Calculated properties

| Crystal | Symmetry | Case | experimental value | Functional | Remark | Cell volume per atom [Å³/atom] |
|---|---|---|---|---|---|---|
| hcp K | P63/mmc | - | K (Im-3m): volume 71.77 Å³/atom (66 K, diffraction) | PBE+D4 | doubtful: the cell may not be fully relaxed | 72.6 |
| BeZnS2 | P3m1 | -1.5% biaxial strain in the (0001) plane | - | PET-MAD-S 1.6 (machine-learned potential) | - | 16.6 |
| Li2ICl | P4/mmm | - | - | PBE | - | 22.7 |
| hexagonal close-packed Re | - | at 5 GPa | Re (P63/mmc) at ambient pressure: volume 14.71 Å³/atom (diffraction) | optB88-vdW | - | 14.8 |
| NbWMo2 | Fm-3m | - | - | PET-OMAD-S (machine-learned potential) | - | 15.9 |
| ε-TiH2 | I4/mmm | at 5 GPa | TiH2 (I4/mmm) at ambient pressure: volume 7.25 Å³/atom (diffraction) | PBE | - | 6.9 |
| CdTe | - | at 4 GPa | CdTe (F-43m) at ambient pressure: volume 34.01 Å³/atom (diffraction) | PBE | - | 32.8 |
| Mg8Pb3Ge | Pm-3m | - | - | PET-OMAD-S (machine-learned potential) | - | 25.2 |
| zinc blende GeC | - | - | - | r2SCAN | - | 12.1 |
| rock-salt ZrC | Fm-3m | - | volume 12.98 Å³/atom (298 K, diffraction) | LDA | - | 12.5 |
| SbAlP2 | P3m1 | - | - | WC | - | 25.2 |
| rock salt ScN | - | at 2 GPa | ScN (Fm-3m) at ambient pressure: volume 10.94 Å³/atom (diffraction) | PET-OMat-S (machine-learned potential) | - | 11.4 |
| MoSi2-type OsAl2 | - | +0.5% biaxial strain in the (110) plane | - | SevenNet-l3i5 (machine-learned potential) | - | 14.2 |
| CdCl2-type CdBr2 | - | +1.2% biaxial strain in the (0001) plane | - | rev-vdW-DF2 | - | 29.5 |
| Al3SbAs2 | I-4m2 | - | - | PBEsol | - | 24.9 |
| Sr2SO | P4/mmm | - | - | PBEsol | - | 22.4 |
| GaAl2P3 | I-4m2 | -0.8% uniaxial strain along [001] | - | r²SCAN+D3(BJ) | - | 20.3 |
| SrGaSnH | P3m1 | +3% uniaxial strain along [0001] | unstrained SrGaSnH (P3m1): volume 22.59 Å³/atom (diffraction) | PBEsol | - | 21.7 |
| rock salt HfN | Fm-3m | at 12 GPa | HfN (Fm-3m) at ambient pressure: volume 11.53 Å³/atom (diffraction) | PBE | - | 11.4 |
| KCdBi | P4/nmm | - | - | LDA | - | 31.2 |
| CsCl-type IrAl | - | -1.5% biaxial strain in the (001) plane | - | PET-OMat-S (machine-learned potential) | - | 13.6 |
| fcc La | - | - | volume 37.13 Å³/atom (diffraction) | PBEsol | - | 33.8 |
| layered LiRhO2 | - | -2% biaxial strain in the (0001) plane | - | PBE | - | 9.7 |
| W7Mo | Pm-3 | - | - | PBE | - | 16.4 |